cubic Cu3TaSe4 in No. 215 by PBEsol => average volume per atom 22 Å^3/atom
cubic Sn in No. 221 by PBEsol+D3 => N(E) within ~0.2 eV of E_F 0.599 states/eV per atom, average Fermi velocity 13.11 10⁵ m/s
PtCuAl3 in P3m1 by PBE (remark: without LO-TO splitting) => highest-frequency Γ mode without LO–TO splitting 361 cm⁻¹
orthorhombic TiSi2O6 in No. 21, external pressure of 4 GPa by PBE => a-axis length 5.138 Å, b lattice parameter 9.357 Å, c-axis lattice parameter 5.829 Å, D_calc 2.370 g/cm^3, mean nearest-neighbor separation 1.645 Å
orthorhombic CaMgF4 in No. 65, +1.2% axial strain in the [100] direction by HSE06@PBE => theoretical smallest direct gap 8.856 eV
orthorhombic Ta2CrN3 in No. 71 by SevenNet-l3i5 (machine-learned potential) => average volume per atom 10 Å^3/atom
tetragonal WO3 in No. 130 by r2SCAN => heat of formation -2.3 eV/atom; vs observed: WO3 (yellow, P21/c): formation enthalpy -840 kJ/mol (298 K)
monoclinic Sn3Ge5 in No. 8, under +2.25% shear between [010] and [100] by GFN1-xTB (tight binding) => strain energy -9.214 meV atom⁻¹, shear stress 0.845 GPa
monoclinic ZrTiN2 in No. 10 by PBE => heat of formation -1.7 eV/atom
HfGe in P-3m1 by PBEsol => average volume per atom 20 Å^3/atom
orthorhombic TbNiSi2 in No. 63, keeping the LaNiSi2 lattice by PBE => magnetic moment 1.5 μ_B/atom
3R-MoS2, ε_biax = -1.5% in the (0001) plane by GFN1-xTB (tight binding) (remark: doubtful: it relaxed to a cell whose proportions differ from the given one's by over 8%) => strain energy 4.915 meV atom⁻¹, average in-plane stress (tensile positive) -3.008 GPa
B2 MgAu in No. 221 by r²SCAN+D4 (remark: without LO-TO splitting) => highest-frequency Γ mode without LO–TO splitting 207 cm⁻¹
Zr2GeSiTe8 in Pmmm by PBEsol => heat of formation -0.2 eV/atom
rhombohedral PbHgTe2 in No. 166, external pressure of 2 GPa by r2SCAN => a-axis length 4.424 Å, c-axis lattice parameter 21.38 Å, D_calc 9.113 g/cm^3, mean nearest-neighbor separation 3.085 Å, shortest Te nearest-neighbour distance 3.054 Å, longest Te–neighbour distance in the first coordination sphere 3.177 Å
ZnN2H4Se in P21 by PBEsol => D_calc 3.334 g/cm^3, mean nearest-neighbor separation 1.339 Å, a-axis length 3.871 Å, b lattice parameter 6.386 Å, c-axis lattice parameter 7.214 Å, interaxial angle β in the conventional cell 99.89 °; vs observed: ZnN2H4Se (hexagonal): density 2.66 g/cm³ (calculated from lattice parameters, X-ray density)
monoclinic TlCrSe2O8 in No. 12 by r2SCAN => theoretical E_CBM − E_VBM over the mesh k-points only (may exceed the true E_g, taken as 0 if below 0.1 eV) 2.20 eV
monoclinic Cd3ZnSe4 in No. 4, +0.5% axial strain in the [001] direction by r2SCAN => longest Se–neighbour distance in the first coordination sphere 2.679 Å, average Poisson strain -0.179 %
ZrTi3O8 in Cm, +2.4% biaxial strain in the (100) plane by r²SCAN+D3(BJ)-ATM => average electron effective mass 2.47 m_e
AlSb, ε_biax = -3.6% in the (001) plane by PET-MAD-S 1.6+D3(BJ) (machine-learned potential) => lowest Γ-point phonon frequency excluding acoustic modes (imaginary reported as negative) 322.3 cm⁻¹
trigonal CoAlNi in No. 156 by vdW-DF-cx => N(E) within ~0.4 eV of E_F 1.053 states/eV per atom, largest local magnetic moment (spin contribution) 0.922 Bohr magnetons
monoclinic Ti3VO8 in No. 12 by SevenNet-l3i5 (machine-learned potential) (remark: without LO-TO splitting) => highest-frequency Γ mode without LO–TO splitting 753 cm⁻¹
cubic Sb in No. 221, external pressure of 1.5 GPa by RPBE => average volume per atom 30 Å^3/atom; vs observed: Sb (Pm-3m) at ambient pressure: volume 31.55 Å³/atom (diffraction)
Nb by r2SCAN => N(E) within ~0.2 eV of E_F 1.449 states/eV per atom, average Fermi velocity 5.845 10⁵ m/s
tetragonal Nd2Ti2O5Se in No. 123 by SevenNet-l3i5 (machine-learned potential) => lowest Γ-point phonon frequency excluding acoustic modes (imaginary reported as negative) -107.4 cm⁻¹
orthorhombic Fe4Zr2Ge5 in No. 72 by PBE => average volume per atom 15 Å^3/atom
orthorhombic Co2Ni3Si10 in No. 71, +3% axial strain along [100] at fixed cross-section by SevenNet-l3i5 (machine-learned potential) => strain energy 7.547 meV atom⁻¹, uniaxial stress (tension positive) 5.923 GPa
WSSe, two-dimensional (2D) nanosheet by r2SCAN (remark: doubtful) => ionization potential 6.0 eV
GeS, two-dimensional (2D) nanosheet by WC => ionization potential 4.6 eV
Hf6TaNbC8 in C2/m, -4.5% biaxial strain in the (001) plane by SevenNet-0 (machine-learned potential) => strain energy 73.46 meV atom⁻¹, average in-plane stress (tensile positive) -22.31 GPa
TaNbC in P3m1, +1.5% biaxial strain in the (11-20) plane by PBEsol => DOS(E_F) 0.259 states/eV per atom, strain energy 9.258 meV atom⁻¹, average in-plane stress (tensile positive) 7.296 GPa
trigonal CdZnSe2 in No. 156 by PBEsol => theoretical band gap E_g 0.7 eV; vs observed: CdZnSe2 (alloy, F-43m): band gap 2.1 eV (experimental value quoted from Adachi's 2009 compilation)